DFT results

- C54 TiSi2 (space group Fddd): DFT-PBEsol ΔH_f -0.7 eV atom⁻¹; vs experiment: formation enthalpy = -171 kJ/mol (solute-solvent drop calorimetry)
- AgCdGaTe3 (space group Cm): DFT-r2SCAN ΔH_f -0.4 eV atom⁻¹
- Be2Ge2AsP3 (space group C2): r2SCANh ΔH_f -0.3 eV atom⁻¹
- BaPt2Sn2 (space group P4/nmm): DFT-r2SCAN ΔH_f -0.9 eV atom⁻¹
- MoB2 (space group P63/mmc): r2SCAN+rVV10 ΔH_f -0.3 eV atom⁻¹; vs experiment: MoB2 (hexagonal, P6/mmm): formation enthalpy = -96.3 kJ/mol (298 K)
- TcCo (space group P4/mmm): DFT-r2SCAN ΔH_f 0.2 eV atom⁻¹
- Ti2GaSi3 (space group Amm2): DFT-r2SCAN ΔH_f -0.5 eV atom⁻¹
- NaCu3O2 (space group Ibam): r2SCAN+U ΔH_f -0.9 eV atom⁻¹
- Rh2SnSb (space group Pmc21): DFT-r2SCAN ΔH_f -0.6 eV atom⁻¹
- Tb2Ni2Zn (space group Immm): DFT-r2SCAN ΔH_f -0.5 eV atom⁻¹
- InBi2Te (space group P4/mmm): r2SCAN+rVV10 ΔH_f -0.1 eV atom⁻¹
- K4(C4H4O6)2·H2O (space group C2): r2SCAN+rVV10 ΔH_f -1.2 eV atom⁻¹
- La3Ag2Tl (space group P-3m1): DFT-r2SCAN ΔH_f -0.4 eV atom⁻¹
- pre-perovskite PbTiO3 (space group I4/m): r2SCAN+rVV10 ΔH_f -2.6 eV atom⁻¹; vs experiment: PbTiO3 (distorted CaTiO3 type, P4mm): formation enthalpy = -286.5 kcal/mol (298 K)
- Ag2CuSbSe4 (space group I-4): r2SCAN+rVV10 ΔH_f -0.2 eV atom⁻¹
- Ta3O7F (space group Cmmm): r2SCANh ΔH_f -3.2 eV atom⁻¹
- A15 Mo3Si (space group Pm-3n): DFT-r2SCAN ΔH_f -0.3 eV atom⁻¹; vs experiment: formation enthalpy = -125 kJ/mol (give or take 0.016, at 298 K, by combustion calorimetry)
- Tl2SrO4 (space group Pnma): r2SCAN+rVV10 ΔH_f -1.6 eV atom⁻¹
- NaBC4N4 (space group Fd-3m): DFT-r2SCAN ΔH_f 0.0 eV atom⁻¹
- Sr2YTaO6 (space group Fm-3m): DFT-r2SCAN ΔH_f -3.4 eV atom⁻¹
- LuMn4Al8 (space group I4/mmm): DFT-r2SCAN ΔH_f -0.4 eV atom⁻¹
- Pd13Te2 (space group P-1): DFT-r2SCAN ΔH_f -0.1 eV atom⁻¹
- Zn4BeS5 (space group I-4m2): r2SCAN+rVV10 ΔH_f -1.0 eV atom⁻¹
- ZrIrBi (space group F-43m): DFT-r2SCAN ΔH_f -0.8 eV atom⁻¹
- LiSrN (space group P42/mmc): r2SCAN+rVV10 ΔH_f -0.6 eV atom⁻¹
- Co2TiGe (space group F-43m): DFT-r2SCAN ΔH_f -0.2 eV atom⁻¹; vs experiment: Co2TiGe (Fm-3m): formation enthalpy = -237.2 kJ/mol (powder, 298 K, high-temperature direct synthesis calorimetry)
- LiNbO3-type PbZnO3: DFT-r2SCAN ΔH_f -1.2 eV atom⁻¹
- NaCl-type ScBi: DFT-r2SCAN ΔH_f -0.8 eV atom⁻¹
- Ho5NiPb3 (space group P63/mcm): DFT-r2SCAN ΔH_f -0.7 eV atom⁻¹
- MgFe2PdO6 (space group R3): DFT-HSE06 ΔH_f -1.5 eV atom⁻¹
- sulvanite Cu3NbTe4 (space group P-43m): r2SCAN+rVV10 ΔH_f -0.3 eV atom⁻¹
- Sc5Bi2 (space group Pnma): DFT-PBEsol ΔH_f -0.3 eV atom⁻¹